Computed values

## Cs2CoF6 in Fm-3m
PBEsol results
remark: doubtful
volume: 19.2 Å³ per atom
measured: volume = 19.68 Å³/atom (diffraction)

## Mo2TiTe6 in C2/m
revTPSS results
remark: doubtful: it includes the strain energy of another functional's geometry
formation energy: -0.38 eV per atom

## Fr2MnI2Cl4 in I4/mmm
PBEsol results
transverse speed of sound in a polycrystal: 1.139 km/s
elastic Debye temperature: 118.6 K

## Cu2BeSiS3Se in Cm
PBEsol results
bulk modulus: 92 GPa

## B5NAs4 in Imm2
PET-OMat-S (machine-learned potential) results
remark: without LO-TO splitting
highest zone-center phonon frequency: 894 cm⁻¹

## ZrMo2O8 in C2/c, -1.5% uniaxial strain along [001]
r2SCAN results
volume: 13.0 Å³ per atom
measured: unstrained ZrMo2O8 (C2/c): volume = 13.00 Å³/atom (diffraction)

## HgBe5S3Se3 in P3m1
PET-OMat-S+D3(BJ) (machine-learned potential) results
volume: 17.0 Å³ per atom

## ω-Zr
GAM results
remark: without LO-TO splitting
highest zone-center phonon frequency: 158 cm⁻¹